Calculated properties

crystal  space group  system  theory  remark  result  lab value
HoSI  No. 59  -  HSE06  4f levels left out  calculated lowest direct bandgap 3.35 eV  -
SbF3  C2  -  HSE06+D3  -  cell volume per atom 18.0 Å³ per atom  SbF3 (Ama2): volume 16.76 Å³/atom (diffraction)
YBC  No. 63  -  PBEsol  -  cell volume per atom 12.6 Å³ per atom  -
Cs2PtP2  No. 63  -  r2SCAN+rVV10  -  cell volume per atom 31.2 Å³ per atom  -
RbAcSiSe4  No. 11  -  r2SCAN+rVV10  -  magnetization M 0.00 μ_B/atom  -
NaCuTe  No. 129  -  r2SCAN  -  density ρ 5.26 g/cc; decomposition energy (negative if stable) 34 meV/atom; cohesive energy 3.00 eV/atom  -
SrMgGe  No. 62  -  HSE06  -  calculated band-gap energy 0.37 eV  -
CsNbWN4  No. 173  temperature: 300  Boltzmann equation in r2SCAN  -  directionally averaged lattice thermal conductivity κL at 300 K from the r2SCAN phonon BTE 1.55 W/m·K  -
CaThV2O8  No. 119  -  r2SCAN  -  calculated Kane energy EP of the lowest direct interband transition 0.00 eV  -
SrUO4  No. 166  -  r2SCAN+rVV10  -  density ρ 7.94 g/cc; cohesive energy 6.72 eV/atom  -
hexagonal elpasolite Cs2NaAlF6  R-3m  -  r2SCAN, of the electrons alone, at long wavelengths  -  refr. index 1.471; birefringence Δn 0.008  -
GeNb3Se3  P63/m  -  PBEsol  -  magnetization M 0.00 μ_B/atom  -